In the lab, KCrS2 (R-3m) shows a volume of 19.99 Å³/atom (diffraction).
Task: estimate the DFT (r2SCAN) result for KCrS2 (potassium chromium disulfide) (No. 166) (spins alternating (10-10) planes).
Answer: mean atomic volume 20.3 Å3/atom

Q: What does DFT-PBEsol give for MnFePt (No. 156) (remark: not the ground state; doubtful)?
A: The mean density of states in a window of roughly ±0.2 eV centred on E_F is 1.009 states/eV per atom.

Task: estimate the DFT-PBEsol result for Al8As7Bi (No. 25).
Answer: theoretical smallest valence-to-conduction band gap at the same k-point 0.546 eV

Q: What does Stillinger-Weber (force field) give for Cd3SSeTe (No. 44)?
A: The mean atomic volume is 28.6 Å3/atom.

Task: estimate the SevenNet-l3i5 (machine-learned potential) result for defect chalcopyrite cadmium indium telluride (+0.8% uniaxial strain along [001]).
Answer: strain energy 0.135 meV/atom and σ_uniaxial (tensile > 0) 0.141 GPa

Task: estimate the SevenNet-l3i5 (machine-learned potential) result for MgInAlO4 (No. 160).
Answer: min. optical phonon freq. at Γ (imag. as negative) 115.4 1/cm

Task: estimate the DFT-PBEsol result for Sn3GeSi2N8 (No. 6) (-1.2% biaxial strain in the (001) plane).
Answer: strain energy 2.425 meV/atom and average in-plane stress (tensile positive) -2.347 GPa

In the lab, unstrained ZnS (zinc blende, F-43m) shows a band gap of 3.68 eV (direct, bulk).
Q: What does HSE06@PBE give for sphalerite (zinc monosulfide) (-1.5% biaxial strain in the (110) plane)?
A: The theoretical bandgap energy is 3.41 eV.

Q: What does LAK give for TiAl (titanium monoaluminide) (No. 187)?
A: The mean density of states in a window of roughly ±0.2 eV centred on E_F is 1.093 states/eV per atom and the mean carrier speed at the Fermi energy is 3.276 10⁵ m/s.

Q: What does DFT-PBE give for a two-dimensional structure of SnHgTeSe (+0.75% uniaxial strain in its plane, at right angles to a shortest lattice vector)?
A: The theoretical bandgap energy is 0.00 eV.

Task: estimate the PBE+D3(BJ) result for Cd4S2SeTe (No. 6) (remark: without LO-TO splitting).
Answer: top zone-centre optical mode 267 1/cm

Task: estimate the PET-OMAD-S (machine-learned potential) result for NbZrN2 (P4/mmm) (on the lattice of HfZrN2).
Answer: min. optical phonon freq. at Γ (imag. as negative) -47.23 1/cm

Q: What does MEAM (force field) give for MnFe2 (Cmmm)?
A: The Hill-averaged shear modulus G_H is 76.41 GPa and the isotropic Young's modulus in the Voigt–Reuss–Hill (VRH) scheme is 197.2 GPa.

Q: What does PET-OMat-S (machine-learned potential) give for ordered Mg0.75Cd0.25Te (No. 215)?
A: The mean atomic volume is 35.0 Å3/atom.

As measured, SiO2 (P42/mnm) has an optical gap of 8.75 eV (single crystal, 290 K, optical absorption threshold).
Q: What does DFT-PBE give for SiO2 (silicon(IV) oxide) (No. 141)?
A: The theoretical smallest valence-to-conduction band gap at the same k-point is 6.420 eV.

Q: What does SevenNet-0 (machine-learned potential) give for KLaCd2O4 (P4/mmm) (remark: without LO-TO splitting)?
A: The top zone-centre optical mode is 474 1/cm.